compound  space group  case  functional  remark  result  measured
Na₃VS₃Se  R3m, No. 160  same cell size and shape as Ag₃VS₃Se  HSE06  without LO-TO splitting  ω_max(Γ) 505 cm-1  -
Nb3Mn2Pd  P4/mmm  -  GGA-PBEsol  -  density of states within about 0.2 eV of the Fermi energy 0.574 states/eV per atom; polycrystalline shear modulus in the Voigt-Reuss-Hill approximation 80.51 GPa; Young's modulus E in the Hill approximation 215.2 GPa; elastic modulus C11 386.2 GPa; elastic modulus C12 118.8 GPa; elastic modulus C13 154.6 GPa  -
Cd₂Cu₄S₃Se₃  P3m1, No. 156  -  GGA-PBEsol  without LO-TO splitting  ω_max(Γ) 307 cm-1  -
Ca3Sn2PbTe6  C2/m  -  r²SCAN  -  V/N 33.0 Å³ per atom  -
LaRh₂Si₂N  I4/mmm, No. 139  -  LDA  -  V/N 15.3 Å³ per atom  -
Cd₂Hg₂STe₃  P3m1, No. 156  -  HSE06  -  calculated minimum direct band gap 0.239 eV  -
half-Heusler HfIrBi  -  -  PET-OMAD-S (machine-learned potential)  -  V/N 21.7 Å³ per atom  -
NiTe₅  Cmmm, No. 65  at a pressure of 1.5 GPa  rVV10  -  V/N 29.1 Å³ per atom  -
RbNaLi₂S₂  P4mm, No. 99  -  r2SCAN+D3(BJ)  -  heat of formation -1.43 eV atom⁻¹  -
Ag₂SrGeCl₆  R3, No. 146  -  DD-r2SCANH  -  calculated energy gap 5.64 eV  -
Sn₃InO  Pm-3m, No. 221  -  GGA-PBEsol  -  density of states within about 0.4 eV of the Fermi energy 0.362 states/eV per atom; highest phonon frequency at q = 0 for the cell used in the calculation 264.7 cm-1  -
NaBrF2  P63/mmc  at 4 GPa  HLE16  -  average high-frequency dielectric constant 2.153; n_avg (long-wavelength limit, mean over directions) 1.467  -
Mg₂ZnCdPt₂O₈  Imm2, No. 44  +1% uniaxial deformation along [010], cell otherwise fixed  DD-RSH-CAM  -  calculated energy gap 3.98 eV  -
Sc2AlN3  I4/mmm  +0.75% uniaxial strain along [001]  GAM  -  V/N 10.8 Å³ per atom  -
Cu₂Ga₂SeSTe₂  C2, No. 5  -  SevenNet-l3i5 (machine-learned potential)  -  V/N 24.4 Å³ per atom  -
RbNaHgF₆  P312, No. 149  same cell size and shape as CsNaHgF₆  GGA-PBEsol  -  density of states within about 0.2 eV of the Fermi energy 1.231 states/eV per atom  -
TaPt₃  Pm-3m, No. 221  -  GGA-PBEsol  -  bulk modulus K 290 GPa  -
Mg2ScSn  P4/mmm  +1.2% biaxial strain in the (001) plane  CHGNet 0.3.0 (machine-learned potential)  without LO-TO splitting  ω_max(Γ) 143 cm-1  -
Mg2Cd3S3Se2  R3m  +1.5% biaxial strain in the (0001) plane  HSE03  -  calculated energy gap 1.77 eV  -
PbGeCl₂I₂  P-1, No. 2  -  rVV10  -  heat of formation -1.00 eV atom⁻¹  -
BaPbBO₃Br  P3, No. 143  (0001) biaxial strain, ε = +1.2%  GGA-PBEsol  -  static dielectric constant ε_0 9.7  -
KHSe  I4mm, No. 107  -  r2SCAN+rVV10  -  hole eff. mass (directional harmonic avg.) 0.971 m0  -
PdGeS4  P2/m  -  rVV10  -  polycrystalline shear modulus in the Voigt-Reuss-Hill approximation 23.29 GPa; Young's modulus E in the Hill approximation 58.86 GPa; ν (Hill average) 0.264  -
B2 RhGa  -  -  TM  -  heat of formation -0.78 eV atom⁻¹  formation enthalpy -146.4 kJ/mol (powder, high-temperature direct synthesis calorimetry)